Computed values

K3RbSe4 in C2 by r2SCAN+rVV10 → heat of formation -1.1 eV atom⁻¹
Co2ScSi2 in I4/mmm by r2SCAN → mean atomic volume 13 A^3/atom
C15 CaAl2 in Fd-3m by PBE → computed bandgap 0.0 eV
Cd2Sb2O7 in Fd-3m, (211) surface, against: water by band alignment (HSE06, as a correction to r2SCAN+rVV10) → energy difference EC − E(H⁺/H₂) at pH 7 (HSE06, vacuum scale) -1.38 eV, band-edge overpotential for oxygen evolution χ(O₂) at pH 7 (HSE06) 2.47 eV, limiting driving force for water splitting at pH 7 (HSE06) -1.38 eV
ThNi2LaN4 in I-42m by PBEsol → volumetric mass density 8.96 g/cm3, electronic DOS g(EF) 0.83 per eV per atom
LaThAl3 in Cmcm by r2SCAN (remark: the magnetic order is undecided) → maximum local magnetic moment 0.18 Bohr magnetons, saturation magnetization 0.05 T, spin polarization ratio at the Fermi energy (absolute value) 16 %, magnetic energy difference ΔE = E_other − EFM (lowest-energy other order) 1 meV per magnetic atom
TiRhAs in Pnma by r2SCAN+rVV10 → magnetic moment 0.0 μB per atom
AlLiS2 in F-43m by HSE06 → computed bandgap 1.2 eV
(101)-oriented rutile MgF2 surface in P4_2/mnm by r2SCAN → surface energy σ 0.9 J m⁻²
Be-doped GaAs (10^17.6 cm⁻³) grown at 600 °C with an anion share of 1 by VASP (PBEsol with hybrid band edges) → log10 p (cm^-3) 17.54, supersaturation of the dopant -0.599 eV
NbC on 2.8 nm HfO2 and 0.6 nm SiO2, oxygen plane with 1 N by Tsu-Esaki tunnelling with the PBEsol/HSE06 barrier and PBEsol band mass → base-10 logarithm of the gate leakage current density -4.27 A/cm²
NaOH in P21, (001) surface by r2SCAN+rVV10 → surface energy σ 0.2 J m⁻²
RbNaMoO4 in I-4 by r2SCAN → E_hull (compound itself excluded from the hull) 44 meV/atom
La4AsO4I in Cmmm by r2SCAN+rVV10 → heat of formation -3.2 eV atom⁻¹
LuOCl in R-3m by optB86b-vdW → heat of formation -3.3 eV atom⁻¹ [expt.: formation enthalpy -987.3 kJ/mol (solution calorimetry in 1.000 N HCl)]
1.5 µm, 1×10¹⁵ cm⁻³ doped AlGa3As3P layer by band-to-band tunnelling in the simulated diode, from HSE06-matched PBE bands (remark: an upper limit) → log₁₀ tunnelling current density at breakdown -20 A/cm²
(0001)-oriented Hf2CS MAX phase surface in P6_3/mmc by r2SCAN → surface energy σ 1.6 J m⁻²
scheelite-type V2ThPbO8 in I-4 by r2SCAN → magnetic moment 0.0 μB per atom
Σ5(310) boundary in aluminum decorated with scandium and silicon by VASP (PBEsol) → grain-boundary energy γGB -0.125 J m⁻², work of separation 2.10 J m⁻², grain boundary expansion 1.52 angstrom
CdRb2SiO4 in C222_1 by r2SCAN → volumetric mass density 4.75 g/cm3, E_hull (compound itself excluded from the hull) -11 meV/atom, energy of cohesion 4.52 eV atom⁻¹
ScY3H in Pm-3m by r2SCAN+rVV10 → heat of formation -0.1 eV atom⁻¹
(111)-oriented gamma-VH2 surface by r2SCAN+rVV10 → surface energy σ 1.4 J m⁻²
CdBiLiCl6 in P312 by r2SCAN+rVV10 → volumetric mass density 4.11 g/cm3, E_hull (compound itself excluded from the hull) 23 meV/atom, energy of cohesion 2.96 eV atom⁻¹
(100)-oriented Ta4ZnLiO12 surface in Cmmm by r2SCAN → valence band maximum below the vacuum level 7.2 eV
Si(001) slab with an additional 1 C, 2 Si and 2 H (config. 819178) by our DFT code (PBEsol) → net change in energy since the start -3.12 eV
PaPd3Se4 in P4_2/mmc by r2SCAN+rVV10 (remark: the magnetic order is undecided) → maximum local magnetic moment 1.00 Bohr magnetons, saturation magnetization 0.00 T, spin polarization ratio at the Fermi energy (absolute value) 0.0 %, magnetic energy difference ΔE = E_other − EFM (lowest-energy other order) -2 meV per magnetic atom
Ta2Ti5C2N6 in P1 by a learned potential, which relaxed it where DFT didn't → MLFF-relaxed volume 10.28 A^3/atom, formation energy of the structure optimised solely with a machine-learnt potential -1.370 eV atom⁻¹, MLIP E_hull (MLIP-relaxed structure) 95 meV/atom
TaMg2Ag3O6 in P6_322 by HSE06 → computed bandgap 2.9 eV
KGe2N3 in Cmc2_1 by r2SCAN, of the electrons alone → refractive index 2.211, double refraction 0.113
+1.5% strained Rh3Ag/Ru(0001) surface at 200 °C by our DFT code (PBE) → εd − EF -1.81 eV, min. ΔEex with the 2nd layer 0.67 eV, C–O stretching frequency of atop CO 2010 cm^-1, T_des 531 K, fractional coverage of CO 0.50 ML
ZnNi2Ba in R-3m by r2SCAN → heat of formation -0.1 eV atom⁻¹
HgK2Cl2F2 in I4/mmm by HSE06 → computed bandgap 3.6 eV